Calculated properties

Within MACE-MPA-0 (machine-learned potential), O₄SiZn₂ phase II (at a pressure of 9 GPa) is found to have an average volume per atom of 11 Å³/atom. When O4SiZn2 (R-3) at ambient pressure is measured, the volume is 12.42 Å³/atom (diffraction). monoclinic Ag₂Ba₂Se₃ [C2/m] was studied in PBEsol, where its E_form equals -1.2 eV per atom. Within r2SCAN, tetragonal Hf₄PdPt [P4/mmm] (ε_[001] = +2.4%, uniaxial) is found to have an average strain perpendicular to the loading direction of -0.853 %. Within r2SCAN, orthorhombic Al₂Au₂HfZr [Amm2] (remark: doubtful: the cell and its end members may not have kept one structure) is found to have a formation energy referenced to the P6̄m2 phases of ZrAuAl and HfAuAl of -14.13 meV per atom. Within MACE-MPA-0 (machine-learned potential), Na2AlGaS3Te [P1] is found to have a shear modulus (VRH average) of 11.66 GPa, an E_Hill of 30.96 GPa, a highest Γ-point phonon frequency of the simulation cell of 407.4 cm-1, a Poisson's ratio νH in the Hill approximation of 0.328, a longitudinal sound velocity vl (polycrystalline) of 3.916 km s⁻¹ and a S-wave velocity of the polycrystalline material of 1.982 km s⁻¹. Within HSE06, tetragonal Ga₂InTi [P4/mmm] is found to have a calculated VBM–CBM gap of 0.0 eV. tetragonal Cs₂H₂S [I4/mmm] was studied in LDA, where its E_form equals -0.8 eV per atom. Pb2TeCl2 [P-3m1] was studied in TASK, where its CBM effective mass equals 0.32 m₀. MgTiIrRh [F-43m] was studied in PBEsol, where its bulk elastic modulus equals 197 GPa. tetragonal In₅P₄Sb [I4̄m2] (-1% (001) biaxial strain) was studied in HSE06, where its calculated VBM–CBM gap equals 0.7 eV. Ag2SI4 [I4/m] was studied in optB88-vdW, where its wavenumber of the lowest-lying optical phonon at the Brillouin zone centre (negative if imaginary) equals 37.08 cm-1. Within HISS, orthorhombic CuRuZr₄ [Cmmm] (+0.5% (100) biaxial strain) is found to have an average volume per atom of 19 Å³/atom. rhombohedral BaO₃Sb [R3̄] (-2.25% (112̄0) biaxial strain) was studied in HISS+SOC, where its average volume per atom equals 15 Å³/atom. Within PBEsol, hexagonal Ag₆BaMg₄Sr [P6/mmm] (+3% (101̄0) biaxial strain) is found to have a calculated VBM–CBM gap of 0.0 eV. Within r2SCANh, orthorhombic InScSe₃Zn [Cmcm] (+1% (010) biaxial strain) is found to have a calculated min. direct gap of 2.027 eV, an energy relative to the unstrained structure of 1.352 meV per atom and an average in-plane normal stress (+ tensile, − compressive) of 0.859 GPa. hexagonal AsAuC₂Ti₄ [P6̄m2] was studied in MACE-MPA-0 (machine-learned potential) (remark: without LO-TO splitting), where its maximum zone-center phonon frequency (no LO-TO splitting) equals 493 cm-1. Within SevenNet-0 (machine-learned potential), tetragonal IrNiSn₄ [P4/mmm] (remark: without LO-TO splitting) is found to have a maximum zone-center phonon frequency (no LO-TO splitting) of 151 cm-1. Ni9InSb2 [P-3m1] was studied in BEEF-vdW, where its average volume per atom equals 13 Å³/atom. Within OFR2, hexagonal AuLaSn [P6₃/mmc] is found to have an average volume per atom of 26 Å³/atom. Within LAK, orthorhombic HfN₂TiZr₂ [Amm2] is found to have an electronic density of states near the Fermi level (within about 0.2 eV) of 0.441 states/eV per atom. orthorhombic FeHfMnP₂ [F222] was studied in PBEsol+DMFT, where its largest persistent d-electron local moment in the paramagnet equals 0.181 Bohr magnetons, its instantaneous d-shell moment (maximum over sites) equals 1.787 Bohr magnetons and its quasi-particle mass in units of the bare band mass equals 1.225. trigonal Pt₄S₂Se₅Te [P3m1] (+1% (0001) biaxial strain) was studied in TM, where its electronic density of states near the Fermi level (within about 0.4 eV) equals 0.275 states/eV per atom. Within HSE12s, tetragonal GeTiZr [I4/mmm] is found to have an average volume per atom of 18 Å³/atom. Within r2SCAN, monoclinic NiV₄ [C2/m] (+1.5% (001) biaxial strain) is found to have a wavenumber of the lowest-lying optical phonon at the Brillouin zone centre (negative if imaginary) of 126.6 cm-1.